{"formula": "Ge3 Si2 Sn1 (1 0 0)", "sg": "I4̄m2, tetragonal", "case": "8.1 Å thick hydrogen-passivated film", "xc": "DFT-PBE", "EA [eV]": 3.45}
{"formula": "C3 Nb1 Ta1 Ti1 (0 1 0)", "sg": "Imm2, orthorhombic", "case": "8.8 Å thick", "xc": "DFT-PBE", "electronic density of states near the Fermi level (within about 0.2 eV) [states/eV per atom]": 0.245}
{"formula": "rock-salt NiO", "xc": "DFT-PBE", "remark": "doubtful", "electronic density of states near the Fermi level (within about 0.4 eV) [states/eV per atom]": 1.000}
{"formula": "YNi5", "sg": "P6/mmm", "xc": "DFT (LDA)", "cell volume per atom [Å3/atom]": 12.6, "measured": "volume = 13.65 Å³/atom (diffraction)"}